First-principles data

Task: estimate the r2SCAN result for BiHfTaO6 in P312.
Answer: cell volume per atom 14 A^3/atom

Task: estimate the r2SCAN+rVV10 result for Ge3Nb8SiTe16 in P-1.
Answer: cell volume per atom 26 A^3/atom

Q: What does r2SCAN give for CoRh6Pd in Fm-3m?
A: The cell volume per atom is 14 A^3/atom.

Q: What does r2SCAN give for Ir2Si3 in P-3m1?
A: The cell volume per atom is 14 A^3/atom.

Q: What does r2SCAN give for Hf5In2B8 in P-3m1?
A: The cell volume per atom is 12 A^3/atom.

Task: estimate the r2SCAN+rVV10 result for CaInP12ON21 in P21/m.
Answer: cell volume per atom 11 A^3/atom

Q: What does r2SCAN give for RbKTa2Te2O12 in Imm2?
A: The cell volume per atom is 15 A^3/atom.

Q: What does r2SCAN give for TiWCo6 in P4/mmm?
A: The cell volume per atom is 11 A^3/atom.

Task: estimate the r2SCAN result for Zr23Al8 in P4/mmm (non-spin-polarized).
Answer: cell volume per atom 21 A^3/atom

Q: What does r2SCAN give for Hf3SnO2(AsO4)4 in Cm?
A: The cell volume per atom is 14 A^3/atom.

Task: estimate the HSE06 result for CaMn3GaAl7Te16 in P1.
Answer: cell volume per atom 33 A^3/atom

Experimentally, PbO2 (P42/mnm) has a volume of 13.88 Å³/atom (diffraction).
Q: What does r2SCAN give for plumbic oxide in Pnma?
A: The cell volume per atom is 15 A^3/atom.

Task: estimate the r2SCAN result for Nb3Mo7 in C2/m.
Answer: cell volume per atom 16 A^3/atom

Task: estimate the r2SCAN+rVV10 result for Ba5Bi2Te2 in R-3m.
Answer: cell volume per atom 46 A^3/atom

Q: What does r2SCAN give for cobalt diboride in P21/m?
A: The cell volume per atom is 8 A^3/atom.

Task: estimate the r2SCAN result for CaN9 in I422.
Answer: cell volume per atom 19 A^3/atom

Task: estimate the PBEsol result for Pd3BeAl2 in Cmmm.
Answer: cell volume per atom 13 A^3/atom

Q: What does r2SCAN give for Ni20Zn2GaB6 in Fm-3m?
A: The cell volume per atom is 10 A^3/atom.

Task: estimate the r2SCAN result for Na2SnSe2S in C2/m.
Answer: cell volume per atom 23 A^3/atom

Task: estimate the r2SCAN+rVV10 result for Ca7Cd4Sb4Te5 in R-3m.
Answer: cell volume per atom 30 A^3/atom

Q: What does r2SCAN give for ScTi2W4C7 in R-3m?
A: The cell volume per atom is 10 A^3/atom.

Q: What does r2SCAN give for Ti4ON3 in Pm-3m?
A: The cell volume per atom is 10 A^3/atom.

Q: What does r2SCAN+rVV10 give for Bi4Se5S in Cm (no spin)?
A: The cell volume per atom is 30 A^3/atom.

Q: What does r2SCAN give for Sr4Co3O10 in P21/c?
A: The cell volume per atom is 12 A^3/atom.